Computed values

Within DFT (PBE), the (100) surface of LaNi2Si2 (space group I4/mmm) (8.2 Å film) (remark: doubtful: it includes the strain energy of another functional's geometry) is found to have a surface energy σ of 1.43 J/m².
Within DFT (PBEsol), orthorhombic InGa$_5$Al$_2$P$_6$Sb$_2$ (space group Fmm2) is found to have a harmonic average of the effective mass of holes over crystal directions of 0.182 m₀ and a mixing enthalpy with respect to Pmm2 Ga$_3$AlP$_3$Sb and Pmm2 In$_3$AlP$_3$Sb of 1.591 meV per atom.
In substituting for Pd in L10 PdAu (space group P4/mmm) (1 in 16) was studied in DFT (PBEsol), where its D(E) averaged from about 0.4 eV below to about 0.4 eV above E$_F$ equals 0.589 states/eV per atom.
Within DFT (PBEsol), a neutral Si vacancy (site 1 of 5) in SnSi13 (space group R3) (42-atom cell) (remark: doubtful) is found to have a total spin moment per cell of 0.209 μ_B and a largest local spin magnetic moment μ$_{spin}$ of 0.011 μ_B.
Within DFT (PBE), the monoclinic AuAlAsBr(0 1 0) surface (space group Cc) (22.8 Å film) is found to have an IP of 5.24 eV.
Within HSE03, MoW2O9 (space group Cmmm) is found to have a computed band-gap energy of 1.00 eV.
Within r2SCAN meta-GGA, Li$_{\mathrm{i}}$[0] in tetragonal BaLiAgGeSe$_4$ (space group I-4) (32-atom cell, from the pure elements) is found to have a formation energy of -0.11 eV.
Within DFT-LDA, the orthorhombic CoCuSi$_2$(0 1 0) surface (space group Pmc2$_1$) (17.3 Å film) (remark: doubtful: it includes the strain energy of another functional's geometry) is found to have a surface energy σ of 2.17 J/m².
the tetragonal SiS$_2$(1 1 0) surface (11.7 Å film) was studied in r2SCAN meta-GGA, where its surface energy σ equals 0.67 J/m².
Within SevenNet-l3i5 (machine-learned potential), Zn substituting for Cu in Be2Cu (space group Fd-3m) (1 in 8) is found to have a substitution energy of 0.42 eV.
ferroelectric LiTaO$_3$ was studied in HSE06@PBE, where its computed band-gap energy equals 5.58 eV. In the lab, it shows a band gap of 4.53 eV (powder, diffuse reflectance).
monoclinic ReWMo$_2$P$_4$I$_4$ (space group Pm) was studied in rev-vdW-DF2, where its atomic volume equals 22.1 Å3/atom.
Within PET-OMat-S (machine-learned potential), the trigonal AuCuSnBi(11-20) surface (space group P3m1) (6.7 Å film) is found to have a surface energy σ of 0.53 J/m².
Within HSEsol, Va$_{\mathrm{Ga}}$[0] in a sheet of InGa$_2$Al$_3$Te$_6$ (36-atom cell) (remark: doubtful) is found to have an electron affinity (EA) of 5.35 eV.
The (110) surface of W6Mo (space group C2/m) (8.6 Å film) was studied in r2SCAN meta-GGA, where its work function equals 4.59 eV.
trigonal AuCu$_2$I$_3$ (space group P3m1) was studied in PBE+D3(BJ), where its computed largest gap near E$_F$ equals 0.368 eV and its computed highest occupied to lowest unoccupied eigenvalue gap equals 0.368 eV.
Within HSE06 hybrid DFT, a 2D sheet of ordered PbSe$_{0.625}$S$_{0.375}$ (remark: doubtful) is found to have an electron affinity (EA) of 4.46 eV.
monoclinic Bi$_4$P$_4$TeS$_5$ (space group P2/m) was studied in SevenNet-l3i5 (machine-learned potential) (remark: doubtful: it relaxed to a cell whose proportions differ from the given one's by over 8%), where its atomic volume equals 28.0 Å3/atom.
Within HSE06 hybrid DFT, a sheet of MgGeTi2O6 (remark: doubtful) is found to have an electron affinity (EA) of 3.69 eV.
Within DFT (PBEsol), a neutral Te vacancy (next to 1 Cd and 3 Mn) in CdMnTe2 (space group Cm) (32-atom cell, from the pure elements) is found to have a formation energy of 3.13 eV.
the anti-CdCl2-type Y$_2$C(11-20) surface (5.3 Å film) was studied in DFT (PBEsol), where its D(E) averaged from about 0.2 eV below to about 0.2 eV above E$_F$ equals 1.173 states/eV per atom.
the orthorhombic Co$_2$C(0 0 1) surface (space group Pnnm) (5.7 Å film) was studied in DFT (PBE) (remark: doubtful: it includes the strain energy of another functional's geometry), where its surface energy σ equals 2.77 J/m².
A 2D sheet of tetragonal SnPbO$_2$ (space group P4/nmm) (3 layers) was studied in DFT-LDA (remark: doubtful), where its electron affinity (EA) equals 2.77 eV.
Within PBE+D3(BJ), a sheet of ordered InTe₀.₂₅S₀.₂₅Se₀.₅ (space group Cm, #8) (1 layer) is found to have an average distance from each atom to its closest neighbor of 2.644 Å, a distance between the outermost atomic planes of 5.618 Å, a lattice parameter along the a axis of 4.066 Å and a lattice constant b of 7.014 Å.
rhombohedral LaYGeI$_2$ (space group R3m) was studied in PBE+D3(BJ) (remark: without LO-TO splitting), where its ω$_{max}$(Γ) equals 201 cm^-1.
Within PBE+D3(BJ), Va$_{\mathrm{S}}$[0] (next to 3 V) in hexagonal MoVS$_4$ (space group P-6m2) (24-atom cell, from the pure elements) is found to have a formation energy of 2.05 eV.
Within PET-MAD-S 1.6 (machine-learned potential), a neutral Sb vacancy (site 2 of 2) in AgAlSb4O12 (space group P2/m) (36-atom cell, from the pure elements) is found to have a formation energy of 8.50 eV.
Cd$_{\mathrm{Al}}$ in cubic AlN (space group F-43m) (1 in 27) was studied in DFT (PBE), where its total spin moment per cell equals 1 μ_B and its largest local spin magnetic moment μ$_{spin}$ equals 0.125 μ_B.
Within DFT (PBE), Va$_{\mathrm{Ge}}$[0] (site 5 of 7) in monoclinic ordered Si$_{0.125}$Ge$_{0.875}$ (space group Cm) (32-atom cell) is found to have a D(E) averaged from about 0.4 eV below to about 0.4 eV above E$_F$ of 0.149 states/eV per atom.
H$_{\mathrm{O}}$ in CaCl2-type TiO$_2$ (under -1.5% of biaxial strain in the (100) plane, 12.5% H) was studied in DFT (PBE), where its lattice parameter along the a axis equals 4.575 Å, its lattice constant b equals 4.812 Å, its c-axis length equals 2.919 Å, its ⟨d⟩ from the doped site to its 3 NNs equals 2.138 Å and its volume change per atom equals 1.713 %.
monoclinic ZnSnSi$_2$O$_7$ (space group C2) was studied in DFT (PBE), where its computed largest gap near E$_F$ equals 3.148 eV and its computed highest occupied to lowest unoccupied eigenvalue gap equals 3.148 eV.
Within DFT-LDA, ilmenite-type MgMnO$_3$ is found to have a largest local spin magnetic moment μ$_{spin}$ of 2.573 μ_B. When it is measured, the ordered moment is 2.527 μB (for Mn, 3 K, powder neutron diffraction).